First-principles data

DFT (PBEsol) gives Ba2CaHf2ZrO9 in Amm2 a volume of 14.2 Å³/atom.
optB88-vdW predicts that KNaH2 in P4/mmm has a volume of 18.5 Å³/atom.
DFT (PBEsol) predicts that Mo2CrWB16 in P-1 has a volume of 8.2 Å³/atom.
PBE+D3(BJ) predicts that ReWS2Se2 in Pm has a volume of 18.2 Å³/atom.
DFT (LDA) gives BN in P-6m2 a volume of 8.6 Å³/atom. In the lab, BN (F-43m) shows a volume of 5.91 Å³/atom (diffraction).
DFT (PBEsol) gives Sr2ZnN2 in Fmmm (remark: doubtful: it relaxed to a cell whose proportions differ from the given one's by over 8%) a volume of 18.6 Å³/atom. Measurements on Sr2ZnN2 (I4/mmm) find a volume of 19.24 Å³/atom (diffraction).
DFT (r2SCAN) predicts that Ag2Ni2Cd3Sn3 in Pm has a volume of 19.8 Å³/atom.
GFN1-xTB (tight binding) gives Al3BAs4 in P3m1 a volume of 19.5 Å³/atom.
DFT (PBEsol) predicts that CaAgAs in P63/mmc has a volume of 21.7 Å³/atom. Experimentally, CaAgAs (P-62m) has a volume of 21.32 Å³/atom (diffraction).
DFT (r2SCAN) gives Ge5C3 in P-43m a volume of 14.4 Å³/atom.
PET-OMat-S (machine-learned potential) predicts that HfIrSi2 in Pmn21 has a volume of 15.3 Å³/atom.
revPBE predicts that RbAgC2N2 in R-3 has a volume of 29.6 Å³/atom.
DFT (r2SCAN) gives HfScW2V2 in Imm2 a volume of 17.3 Å³/atom.
PET-OMat-S+D3(BJ) (machine-learned potential) predicts that Si5C4Ge in I-4 has a volume of 11.9 Å³/atom.
PET-MAD-S 1.6 (machine-learned potential) gives GaSb a volume of 28.9 Å³/atom.
DFT (PBEsol) gives In2AlGaO6 in Cm a volume of 12.1 Å³/atom.
PET-OMat-S (machine-learned potential) gives TiSiGe in Fdd2 a volume of 15.2 Å³/atom.
DFT (PBEsol) predicts that Bi2O2Se in I4/mmm has a volume of 18.2 Å³/atom. In the lab, it shows a volume of 18.49 Å³/atom (diffraction).
DFT (PBEsol) gives NaBiSSe in R3m a volume of 24.9 Å³/atom.
DFT (PBEsol) gives CuPt-ordered Ga2AsSb a volume of 25.8 Å³/atom.
DFT (PBE) gives YAl3O6 in Cm a volume of 11.3 Å³/atom.
PET-MAD-S 1.6 (machine-learned potential) gives Cd4S2SeTe in Pm a volume of 28.5 Å³/atom.
PET-OMat-S (machine-learned potential) predicts that ZrTiSi4 in F222 has a volume of 15.5 Å³/atom.
DFT (PBEsol) predicts that vacancy-ordered double perovskite Cs2PtBr6 has a volume of 33.2 Å³/atom.
DFT (PBEsol) predicts that HfSi2N4 in P21/m has a volume of 12.2 Å³/atom.
MACE-MPA-0 (machine-learned potential) gives CoAu3 in Pm-3m (remark: not the ground state) a volume of 16.6 Å³/atom.
DFT (PBE) predicts that HfZrSi2 in P21/m has a volume of 17.5 Å³/atom.
DFT (LDA) gives MgAg2 in Immm a volume of 16.6 Å³/atom.
MACE-MPA-0 (machine-learned potential) predicts that PtS in P42/mmc has a volume of 19.1 Å³/atom. In the lab, it shows a volume of 18.36 Å³/atom (diffraction).
DFT (PBEsol) predicts that Ge9SnSi2 in Cm has a volume of 23.2 Å³/atom.
DFT (PBEsol) predicts that La2Pt3AuSn3Si in P1 has a volume of 21.8 Å³/atom.
MACE-MPA-0 (machine-learned potential) gives LiAg3 in Fmmm a volume of 17.3 Å³/atom.